Calculated properties

Compound	Space group	Case	Theory	Result	experimental value
YLuIn2O6	P-3m1, No. 164	-	MACE-MPA-0 (machine-learned potential)	wavenumber of the lowest-lying optical phonon at the Brillouin zone centre (negative if imaginary) -58.47 1/cm	-
Ni2Au2Sn3	Amm2, No. 38	-	PBEsol	formation energy -0.03 eV/atom	-
Ta2W3Ti2	R-3m	on the lattice of Ta2W3Mo2	SCAN	electronic density of states near the Fermi level (within about 0.2 eV) 1.143 states/eV per atom	-
Hf4ZrTiN4O6	Cm, No. 8	-	r²SCAN	shortest N–neighbor distance in the first coordination shell 2.022 Å; maximum distance from N to its first-shell neighbors 2.208 Å	-
In2AlBSb4	Amm2, No. 38	-	PET-MAD-S 1.6 (machine-learned potential)	G_VRH 26.85 GPa; polycrystalline Young's modulus (Hill) 68.79 GPa; Poisson's ratio (Voigt–Reuss–Hill average) 0.281; calculated Vickers hardness (empirical relation) 4.054 GPa; polycrystalline longitudinal sound velocity 4.026 km/s; transverse elastic wave velocity in the polycrystal 2.221 km/s	-
Ag2CdPbO4	P2/m, No. 10	-	WC	formation energy -0.71 eV/atom	-
FeCo2Pt5Ni2	P2/m, No. 10	-	r²SCAN	formation energy -0.19 eV/atom	-
Hf2Ta2C3	C2/m, No. 12	-	MACE-MPA-0 (machine-learned potential)	atomic volume 13.3 Å^3/atom	-
Ge7C3	Cm, No. 8	-	r²SCAN	formation energy 0.53 eV/atom	-
Ag2PuCl6	C2/m, No. 12	-	r²SCAN	largest atomic spin magnetic moment 4.391 μB	-
Na2AgAuTe2	P-6m2, No. 187	-	SCAN	electronic density of states near the Fermi level (within about 0.2 eV) 0.030 states/eV per atom	-
Hf3TiS4Se4	P-3m1, No. 164	-	r²SCAN+D3(BJ)	formation energy -1.66 eV/atom	-
1T-PdSe2	-	-	HSE06+D3(BJ)	atomic volume 18.5 Å^3/atom	PdSe2 (Pbca): volume = 21.20 Å³/atom (diffraction)
Mn2Ir3Zn	P4/mmm, No. 123	cell parameters taken from W2Ir3Zn	LDA	calculated VBM–CBM gap 0.00 eV	-
Sn7S5SeTe	R3m, No. 160	-	r²SCAN	atomic volume 26.5 Å^3/atom	-
Hf3ZrSe3Te5	P3m1, No. 156	at p = 1 GPa	rev-vdW-DF2	calculated VBM–CBM gap 0.00 eV	-